Calculated properties

## C8H7NO2 (space group P21, monoclinic)
r2SCAN+D4 results
volume: 9.5 Å³ per atom
measured: volume 9.86 Å³/atom (110 K, diffraction)

## CsK2NiF6 (space group P-1, triclinic)
PBE+U results
volume: 20.6 Å³ per atom

## Sr4Ni3P (space group Pmm2)
DFT (r2SCAN) results
volume: 25.8 Å³ per atom

## AlHf2NbO8 (space group I-4m2, tetragonal), -1.6% biaxial strain parallel to (001)
AM05 results
volume: 11.7 Å³ per atom